First-principles data

We ran r²SCAN0 on TaCl5 (C2/m) and found that its energy of formation is -1.61 eV per atom. In experiments on TaCl5 (C2/m), the formation enthalpy is -859 kJ/mol, or -1.484 eV/atom (monoclinic, 298 K).
When vanadium(III) oxychloride (No. 59) is calculated with r²SCAN, the energy of formation is -2.20 eV per atom. As measured, VOCl (Pmmn) has a formation enthalpy of -607 kJ/mol (298.15 K).
We ran PET-OMat (a learned potential that was trained on PBE), at its own relaxed structure and not DFT's on hexagonal tantalum diboride and found that its energy of formation is -0.64 eV per atom. Experimentally, TaB2 (P6/mmm) has a formation enthalpy of -209.2 kJ/mol (hexagonal, 298 K).
When strontium selenate (No. 14) is calculated with GGA-PBEsol, the energy of formation is -1.76 eV per atom. When it is measured, the formation enthalpy is -1156 kJ/mol, or -1.997 eV/atom (monoclinic).
We ran HSE06 on ZnEu2Ge2OS6 (No. 113) and found that its energy of formation is -1.37 eV per atom.
When antifluorite magnesium germanide is calculated with HSE06+D3, the energy of formation is -0.34 eV per atom. When Mg2Ge (Fm-3m) is measured, the formation enthalpy is -115 kJ/mol, or -0.398 eV/atom.
When CdEuGeSe4 (No. 40) is calculated with r²SCAN, the energy of formation is -1.04 eV per atom.
We ran MACE-MPA-0 (a learned potential that was trained on PBE), at its own relaxed structure and not DFT's on ZrPd (Cmcm) and found that its energy of formation is -0.65 eV per atom. In experiments on ZrPd (Cm), the formation enthalpy is -122.6 kJ/mol (high-temperature mixing calorimetry at 1400 K).
We ran rev-vdW-DF2 on thio-LISICON Li4GeS4 and found that its energy of formation is -1.13 eV per atom.
We ran GGA-PBE on cubic rubidium manganese fluoride and found that its energy of formation is -2.55 eV per atom.
We ran r²SCAN on iron trigallide (No. 136) and found that its energy of formation is -0.10 eV per atom. In the lab, FeGa3 (P42/mnm) shows a formation enthalpy of -99.2 kJ/mol (powder, 298 K, direct synthesis calorimetry).
When LiOH (P4/nmm) is calculated with optB88-vdW, the energy of formation is -1.67 eV per atom. Experiment gives LiOH (P4/nmm) a formation enthalpy of -484.9 kJ/mol (tetragonal, 298 K).
We ran vdW-DF3-opt2 on Cs4Ge(P2Se6)2 (Pca21) and found that its energy of formation is -0.56 eV per atom.
We ran vdW-DF3-opt2 on gadolinium monosilicide (No. 62) and found that its energy of formation is -0.82 eV per atom.
We ran revPBE on Y3Sc2Al3O12 (Ia-3d) and found that its energy of formation is -3.22 eV per atom.
When dicalcium germanide (No. 62) is calculated with GGA-PBE, the energy of formation is -0.62 eV per atom.
We ran MACE-MPA-0 (a learned potential that was trained on PBE), at its own relaxed structure and not DFT's on LaAu (Pnma) and found that its energy of formation is -0.82 eV per atom.
When L12 Pt3Sc is calculated with PET-OMATPES (a learned potential that was trained on r²SCAN), at its own relaxed structure and not DFT's, the energy of formation is -1.12 eV per atom. In experiments on it, the formation enthalpy is -380 kJ/mol.
When orthorhombic Sb2Se3 (Pnma) is calculated with PET-OMat (a learned potential that was trained on PBE), at its own relaxed structure and not DFT's, the energy of formation is -0.26 eV per atom. When it is measured, the formation enthalpy is -128 kJ/mol (at 298.15 K, by direct synthesis calorimetry).
When rhombohedral boron carbide (No. 166) is calculated with GGA-PBE, the energy of formation is -0.03 eV per atom. When it is measured, the formation enthalpy is -71.1 kJ/mol (298.15 K).
We ran GGA-PBE on α-diniobium carbide (No. 62) and found that its energy of formation is -0.52 eV per atom. Experimentally, Nb2C (β) has a formation enthalpy of -195 kJ/mol (298.15 K).
When holmium nitride (No. 225) is calculated with MS2, the energy of formation is -1.80 eV per atom. When it is measured, the formation enthalpy is -356 kJ/mol (rock salt).
When rocksalt lanthanum phosphide (No. 225) is calculated with vdW-DF2, the energy of formation is -1.70 eV per atom. Experiment gives LaP (Fm-3m) a formation enthalpy of -72.2 kcal/mol, or -1.57 eV/atom (NaCl type).
We ran r²SCAN+D4 on L21 SnVNi2 and found that its energy of formation is -0.15 eV per atom.
When monoclinic boron sulfide (No. 14) is calculated with r²SCANh, the energy of formation is -0.50 eV per atom. When it is measured, the formation enthalpy is -252.3 kJ/mol (monoclinic, 298 K).
We ran PBE+U on tungsten tetrachloride (No. 12) and found that its energy of formation is -1.13 eV per atom. When it is measured, the formation enthalpy is -443 kJ/mol (298 K).
When cubic perovskite KMnF3 (Pm-3m) is calculated with SCAN, the energy of formation is -2.98 eV per atom.
When Fe3Y (No. 166) is calculated with PET-OMATPES (a learned potential that was trained on r²SCAN), at its own relaxed structure and not DFT's, the energy of formation is 0.02 eV per atom.
When chalcopyrite LiGaTe2 (I-42d) is calculated with LAK, the energy of formation is -0.74 eV per atom.
We ran revPBE on Ag2MoO4 (Fd-3m) and found that its energy of formation is -1.09 eV per atom. In experiments on it, the formation enthalpy is -200.5 kcal/mol (298 K).
When cubic Laves phase LuAl2 (Fd-3m) is calculated with AM05, the energy of formation is -0.49 eV per atom.
When Bi3CsSe5 (No. 62) is calculated with HSE06, corrected for spin-orbit coupling, the energy of formation is -0.52 eV per atom.